Q: What does SCAN give for orthorhombic WAlO4 [Cmmm]?
A: The computed electronic band gap is 0.0 eV.

Measurements on bulk Au2Al (phase not stated) find a band gap of 0 eV (metallic, no gap).
Q: What does rev-vdW-DF2 give for the (110) facet of cubic Au2Al [Fm-3m] (4.2 Å thick film)?
A: The computed electronic band gap is 0.0 eV.

Q: What does DFT-HSE06 give for a (100)-oriented slab of Ca2Pd2Bi (~8 Å thick, indexed on the ordered crystal's axes)?
A: The computed electronic band gap is 0.0 eV.

Q: What does DFT-r2SCAN give for the (110) facet of cubic FrTlCl3 [Fm-3m] (7.8 Å thick film)?
A: The computed electronic band gap is 2.4 eV.

Task: estimate the DFT-HSE06 result for the (010) facet of monoclinic Sc6Te3SeS2 [C2/m] (11.6 Å thick film).
Answer: computed electronic band gap 0.0 eV

Q: What does DFT-HSE06 give for the (100) facet of tetragonal ordered HgSe0.2Te0.8 [I-4] (20.3 Å thick film)?
A: The computed electronic band gap is 0.9 eV.

As measured, bulk PdTe (P63/mmc) has a band gap of 0 eV (a metal, no gap).
Q: What does DFT-HSE06 give for the (11-20) facet of rhombohedral palladium monotelluride [R3m] (5.5 Å thick film)?
A: The computed electronic band gap is 0.0 eV.

Q: What does DFT-HSE06 give for the (11-20) facet of hexagonal LaZnSi [P-6m2] (4.2 Å thick film)?
A: The computed electronic band gap is 0.0 eV.

Q: What does DFT-HSE06 give for the (010) facet of monoclinic La6PtSe5 [C2/m] (19.1 Å thick film)?
A: The computed electronic band gap is 0.0 eV.

Q: What does DFT-HSE06 give for Pb4ZnSnHg2Te8 [C2/m]?
A: The computed electronic band gap is 0.0 eV.

In experiments on bulk TaRh (phase not stated), the band gap is 0 eV (a metal, no gap).
Q: What does DFT-HSE06 give for the (001) facet of monoclinic TaRh [P2/m] (11.3 Å thick film)?
A: The computed electronic band gap is 0.0 eV.

Q: What does DFT-r2SCAN give for the (010) facet of monoclinic MgBe2Se3 [Cc] (17.3 Å thick film)?
A: The computed electronic band gap is 3.2 eV.